Calculated properties

(010) monoclinic Sb₂Sr surface [P2₁/m, #11], 6.5 Å thick layer; r²SCAN; calculated electronic band gap 0.0 eV
monoclinic ordered Mg₀.₄Zn₀.₆Se₀.₆Te₀.₄ [Cm, #8], Te_Se× (site 3 of 3), pure-element reservoirs, 30-atom supercell; r²SCAN; ΔE_f 0.9 eV
tetragonal Al₂InIr₃ [P4/mmm, #123], Nᵢ×, pure-element reservoirs, 24-atom supercell; r2SCAN-L (remark: doubtful: it includes the strain energy of another functional's geometry); ΔE_f 2.9 eV
CaTi2O4 [Cmcm], P substituting for Ti, 8.33% P; BEEF-vdW; density of electronic states g(E) within roughly 0.4 eV on either side of the Fermi level 0.460 states/eV per atom
hexagonal Ca₃N₃W [P6₃/m, #176], O_N, 1 of 12 replaced; HSE; density of electronic states g(E) within roughly 0.4 eV on either side of the Fermi level 0.306 states/eV per atom
monoclinic AsSc₃Te₂ [C2/c, #15], v_Sc× (site 1 of 2), periodic cell with 36 atoms; r²SCAN; density of electronic states g(E) within roughly 0.4 eV on either side of the Fermi level 0.491 states/eV per atom
L12 NbRh₃; r²SCAN; atomic volume 14 A^3/atom; vs observed: volume = 14.34 Å³/atom (diffraction)
rhombohedral CSi₇Sn₂ [R3m, #160], N_C, 1 of 4 replaced; N12; density of electronic states g(E) within roughly 0.4 eV on either side of the Fermi level 0.136 states/eV per atom
rhombohedral BSeTa [R3̄m, #166], Taᵢ×, periodic cell with 24 atoms; r2SCAN+D3(BJ); density of electronic states g(E) within roughly 0.4 eV on either side of the Fermi level 0.399 states/eV per atom
monoclinic Cu₂Rh₇Sr₃ [C2/m, #12], v_Cu×, pure-element reservoirs, 36-atom supercell; GGA-PBEsol; ΔE_f 1.3 eV
cubic CNi₃Zn [Pm3̄m, #221], Li_Zn, 1 of 8 replaced; GGA-PBEsol; energy of substitution -0.3 eV
monoclinic BeHg₅Te₆ [Cm, #8]; HSEsol; calculated electronic band gap 0.4 eV
trigonal HfSe₆Zr₂ [P3̄1m, #162], Sn_Zr, 1 of 6 replaced; PBE0; calculated maximum gap around the Fermi energy 1.093 eV; calculated E_LUMO − E_HOMO 1.093 eV
Pd8Ge [I4/mmm], neutral Pd vacancy (next to 2 Ge and 10 Pd), 27-atom cell; GGA-PBEsol; density of electronic states g(E) within roughly 0.4 eV on either side of the Fermi level 1.025 states/eV per atom
monoclinic Ba₈CuGa₂ [C2/m, #12]; r²SCAN; cell length a 21.15 Å; b 5.711 Å; unit cell dimension c 8.051 Å; D_calc 4.592 g/cc; mean nearest-neighbour distance 3.448 Å; β (conventional cell) 104.6 degrees
In3GaAl2P6 [Pm], neutral P vacancy (site 2 of 6), 24-atom cell; r²SCAN; average outward displacement of the defect's nearest neighbors -0.184 Å; largest displacement magnitude among host-lattice atoms 0.520 Å